How well do first-principles methods describe MnGaGe (P4/nmm)?

Lattice constant c
- calculated, PBE: 5.873 Å
- calculated, PBEsol: 5.753 Å
- calculated, r2SCAN: 5.896 Å
- expt.: 5.895 Å (Cu2Sb type)
- expt.: 5.885 Å

Net moment
- calculated, AM05: 0.555 μB/atom
- calculated, rVV10: 0.683 μB/atom
- calculated, LDA+SOC: 0.534 μB/atom
- calculated, r2SCAN: 0 μB/atom
- calculated, LDA: 0.654 μB/atom
- calculated, PBEsol: 0.567 μB/atom
- calculated, HSE06: 1.266 μB/atom
- calculated, PBE: 0.62 μB/atom
- calculated, WC: 0.566 μB/atom
- calculated, optB88-vdW: 0.561 μB/atom
- calculated, MS-PBEl: 0.777 μB/atom
- calculated, vdW-DF: 0.797 μB/atom
- calculated, r2SCAN+SOC: 1.033 μB/atom
- calculated, PBEsol+SOC: 0.745 μB/atom
- expt.: 0.5533 μB (saturation moment per atom, 4.2 K, saturation magnetization)
- expt.: 0.553 μB (saturation moment per atom, Cu2Sb type)

Lattice constant a
- calculated, r2SCAN: 4.014 Å
- calculated, PBE: 3.943 Å
- calculated, PBEsol: 3.879 Å
- expt.: 3.963 Å (Cu2Sb type)
- expt.: 3.966 Å